Simulation summary

Crystal; Symmetry; Case; Theory; Remark; Result; lab value
MgCu2ZnO4; Pmm2; on the lattice of MgSn2ZnO4; rev-vdW-DF2; -; "average nearest-neighbor distance 1.950 Å; ⟨d_NN⟩ (Cu site, 4-fold coordination) 1.945 Å"; -
Co3NiCu2; P4mm; -; SCAN+rVV10; -; theoretical band gap 0.00 eV; -
CaNbVO6; Cm; +3% shear strain between [010] and [100]; WC; -; theoretical smallest direct gap 2.603 eV; -
Sn3P4; P-43m; at 2 GPa; HSE; -; theoretical band gap 1.37 eV; -
MgAu5Ag2; I4/mmm; -; EAM (force field); -; "arithmetic mean of the Voigt and Reuss shear moduli 29.31 GPa; E_Hill 81.98 GPa; C11 156.5 GPa; C12 131.9 GPa; C13 121.2 GPa; C33 150.2 GPa"; -
KLaAs; Imm2; at 2 GPa; r²SCAN; -; density of states N(E) averaged over approximately E_F ± 0.2 eV 0.488 states/eV per atom; -
CoPt7; I4/mmm; -; EAM (force field); -; "arithmetic mean of the Voigt and Reuss shear moduli 72.91 GPa; E_Hill 201.6 GPa; C11 359.3 GPa; C12 253.2 GPa; C13 250.6 GPa; C33 344.0 GPa"; -
MoPd5; P-62m; -; r²SCAN; -; "cell parameter a 4.801 Å; unit cell dimension c 4.460 Å; volumetric mass density 11.71 g/cm^3; average nearest-neighbor distance 2.735 Å"; -
InSbSe4; C2/m; -; MACE-MPA-0 (machine-learned potential); doubtful: it includes the strain energy of another functional's geometry; enthalpy of formation -0.21 eV atom⁻¹; -
InAl3As2Bi2; P3m1; -; PET-MAD-S 1.6 (machine-learned potential); -; frequency of the lowest Γ-point optical mode (negative values denote imaginary frequencies) 28.94 cm^-1; -
24R-SiC; R3m; -; r²SCAN; -; "cell parameter a 3.078 Å; unit cell dimension c 60.40 Å; volumetric mass density 3.224 g/cm^3; average nearest-neighbor distance 1.885 Å"; "a = 3.073, c = 52.78 Å (21R); SiC (6H, P63mc): density 3210 kg/m³ (300 K)"
CuAl2PSe2; I-4m2; -; GGA-PBEsol; -; harmonic average of the effective mass of holes over crystal directions 0.411 m0; -
C4H12Pb; Pnma; -; r2SCAN+rVV10; -; electron band mass 0.56 m0; -
CoZrF6; I4/m; -; r²SCAN; -; mean atomic volume 15.9 Å³/atom; CoZrF6 (R-3): volume 15.07 Å³/atom (diffraction)
Sc3Ag3ReSe8; R-3m; -; HSE; -; theoretical band gap 1.14 eV; -
HfZrNi8As4; Cmmm; -2% biaxial strain in the (100) plane; GGA-PBEsol; -; theoretical band gap 0.00 eV; -
Ti6IrCu; I4/mmm; -; LAK; doubtful: it includes the strain energy of another functional's geometry; enthalpy of formation -0.31 eV atom⁻¹; -
W2CoPt; Pmmm; -; GGA-PBEsol; -; magnetic moment 0.06 μB/atom; -
ZnGa2SSe3; P1; -; mBJ; -; harmonic average of the effective mass of holes over crystal directions 0.521 m0; -
Sc3CoIn2; P4/mmm; at 15 GPa; GGA-PBEsol; -; theoretical band gap 0.00 eV; -
Cs2ReF6; P-3m1; -1.5% biaxial strain in the (0001) plane; CHGNet 0.3.0 (machine-learned potential); -; mean atomic volume 20.0 Å³/atom; -
Ge5Te6; R-3m; -1% biaxial strain in the (0001) plane; TASK; -; density of states N(E) averaged over approximately E_F ± 0.4 eV 0.400 states/eV per atom; -
In6GaSb7; R3; -; HSE; -; theoretical smallest direct gap 0.307 eV; -
PtPdGeSi; Pm; -2% uniaxial strain along [001]; SevenNet-l3i5 (machine-learned potential); -; "strain energy E_s 1.331 meV atom⁻¹; longitudinal stress in uniaxial tension (+) or compression (−) -1.308 GPa"; -